Simulation summary

Within hybrid DFT (HSE06), Y substituting for In in InPS2Se2 in P1 (1 in 6) is found to have a calculated width of the largest electronic gap close to EF of 2.842 eV and a calculated gap between the highest occupied and lowest unoccupied levels of 2.842 eV.
MgZn3Se3Te in Amm2 was studied in hybrid DFT (HSE06), where its calculated width of the largest electronic gap close to EF equals 2.158 eV and its calculated gap between the highest occupied and lowest unoccupied levels equals 2.158 eV.
Within GW (G0W0@r2SCAN), ordered Sc1.5Al1.5NO3 in C2/m, #12 is found to have a calculated width of the largest electronic gap close to EF of 5.010 eV and a calculated gap between the highest occupied and lowest unoccupied levels of 5.010 eV.
Within hybrid DFT (HSE06), the point defect N_C (site 4 of 8) in TiSi7C8 in P3m1, #156 (4.17% N doping) (remark: doubtful: the moment doesn't fit the electron count, so bands are partly filled on this k-mesh) is found to have a calculated width of the largest electronic gap close to EF of 1.518 eV, a calculated gap between the highest occupied and lowest unoccupied levels of 0.000 eV, a net μ_spin per cell of 0.556 μB and a maximum local spin moment of 0.056 μB.
Cl substituting for Te in 2H-WTe2 in P63/mmc (1 in 16) was studied in r2SCAN+rVV10, where its calculated width of the largest electronic gap close to EF equals 0.280 eV and its calculated gap between the highest occupied and lowest unoccupied levels equals 0.000 eV. As measured, WTe2 (1T') has a band gap of 0.06 eV (monolayer, film, epitaxial, approximate, spin-orbit gap, STS and ARPES).
Within hybrid DFT (HSE06), Pb substituting for Cu in Ag3CuCl4 in I-42m (1 in 4) is found to have a calculated width of the largest electronic gap close to EF of 1.825 eV and a calculated gap between the highest occupied and lowest unoccupied levels of 0.000 eV.
Within DFT (r2SCAN), the point defect Au_Ga in chalcopyrite AgGaSe2 in I-42d, #122 (1 in every 8 substituted) (remark: doubtful: the moment doesn't fit the electron count, so bands are partly filled on this k-mesh) is found to have a calculated width of the largest electronic gap close to EF of 0.593 eV and a calculated gap between the highest occupied and lowest unoccupied levels of 0.000 eV. In the lab, undoped AgGaSe2 (I-42d) shows a band gap of 1.79 eV (single crystal, 80 K, optical absorption edge).
Within rVV10, the point defect Vac_Se (q = 0) (site 7 of 9) in Ta2Se9 in P-1, #2 (44-atom supercell) (remark: doubtful) is found to have a calculated width of the largest electronic gap close to EF of 0.201 eV.
Within DFT (r2SCAN), ordered ZnS0.5Te0.5 in R3m, #160 is found to have a calculated width of the largest electronic gap close to EF of 0.771 eV and a calculated gap between the highest occupied and lowest unoccupied levels of 0.771 eV. In the lab, ZnS0.5Te0.5 (alloy) shows a band gap of 2.36 eV.
Within DD-PBE0, Bi substituting for As (site 2 of 2) in orpiment (As2S3) in P21/c (1 in 16) is found to have a calculated width of the largest electronic gap close to EF of 2.575 eV and a calculated gap between the highest occupied and lowest unoccupied levels of 2.575 eV. When undoped As2S3 (monoclinic, P21/c) is measured, the band gap is 2.5 eV.
The point defect Vac_Zr (q = 0) in Tl2ZrSe3 in P21/m, #11 (24-atom supercell) was studied in hybrid DFT (HSE06), where its calculated width of the largest electronic gap close to EF equals 0.578 eV and its calculated gap between the highest occupied and lowest unoccupied levels equals 0.578 eV.
Within r2SCAN0, ordered Cd0.75Zn0.25S0.5Se0.5 in Cmm2, #35 is found to have a calculated width of the largest electronic gap close to EF of 2.838 eV and a calculated gap between the highest occupied and lowest unoccupied levels of 2.838 eV.
Within hybrid DFT (HSE06), ordered Ge1.5Si1.5N4 in P-6, #174 is found to have a calculated width of the largest electronic gap close to EF of 4.865 eV and a calculated gap between the highest occupied and lowest unoccupied levels of 4.865 eV.
A neutral Li interstitial in La3CdAlS7 in P63 (24-atom cell) was studied in DFT (r2SCAN), where its calculated width of the largest electronic gap close to EF equals 2.702 eV and its calculated gap between the highest occupied and lowest unoccupied levels equals 0.000 eV.
The point defect Vac_O (q = 0) (next to 1 Hf and 2 Ti) in Hf2TiGeO8 in Pmmm, #47 (36-atom supercell) was studied in RS-DDH (remark: doubtful: the moment doesn't fit the electron count, so bands are partly filled on this k-mesh), where its calculated width of the largest electronic gap close to EF equals 1.918 eV, its calculated gap between the highest occupied and lowest unoccupied levels equals 0.000 eV, its net μ_spin per cell equals 1 μB and its maximum local spin moment equals 0.628 μB.
Within hybrid DFT (HSE06), the point defect C_O (site 1 of 3) in B-V2O5 (5% C doping) is found to have a calculated width of the largest electronic gap close to EF of 1.475 eV, a calculated gap between the highest occupied and lowest unoccupied levels of 1.475 eV, a net μ_spin per cell of 2 μB and a maximum local spin moment of 0.805 μB. In experiments on undoped V2O5 (Pmmn), the band gap is 2.2 eV.
Within CAM-B3LYP, a neutral I interstitial in Y6RuI10 in P-1 (34-atom cell) (remark: doubtful) is found to have a calculated width of the largest electronic gap close to EF of 3.196 eV and a calculated gap between the highest occupied and lowest unoccupied levels of 3.196 eV.
Within hybrid DFT (HSE06), the point defect N_O (site 1 of 3) in double perovskite Ca2AlTaO6 (1 in every 24 substituted) is found to have a calculated width of the largest electronic gap close to EF of 2.712 eV, a calculated gap between the highest occupied and lowest unoccupied levels of 2.257 eV, a net μ_spin per cell of 1 μB and a maximum local spin moment of 0.650 μB.
The point defect Y_Ca (site 1 of 3) in breyite (CaSiO3) in P-1, #2 (1 in every 6 substituted) was studied in hybrid DFT (HSE06), where its calculated width of the largest electronic gap close to EF equals 6.179 eV and its calculated gap between the highest occupied and lowest unoccupied levels equals 0.000 eV.
Within r2SCAN+D4, ordered Hg0.5Zn0.5S0.5Se0.5 in Pm, #6 is found to have a calculated width of the largest electronic gap close to EF of 0.477 eV and a calculated gap between the highest occupied and lowest unoccupied levels of 0.477 eV.
The point defect Al_B in a sheet of AgBSe2 (1 in every 8 substituted) was studied in DFT-PBEsol, where its calculated width of the largest electronic gap close to EF equals 1.336 eV and its calculated gap between the highest occupied and lowest unoccupied levels equals 1.336 eV.
Ga4Al3Sb7 in R3 was studied in DFT-PBEsol, where its calculated width of the largest electronic gap close to EF equals 0.620 eV and its calculated gap between the highest occupied and lowest unoccupied levels equals 0.620 eV.
Within MN12-SX, Ga4TeSe3 in Pmn21 is found to have a calculated width of the largest electronic gap close to EF of 1.092 eV and a calculated gap between the highest occupied and lowest unoccupied levels of 1.092 eV.
The point defect O_N (3-fold site) in NaHf2N3 in P-3m1, #164 (16.7% O doping) was studied in hybrid DFT (HSE06), where its calculated width of the largest electronic gap close to EF equals 1.745 eV and its calculated gap between the highest occupied and lowest unoccupied levels equals 0.000 eV.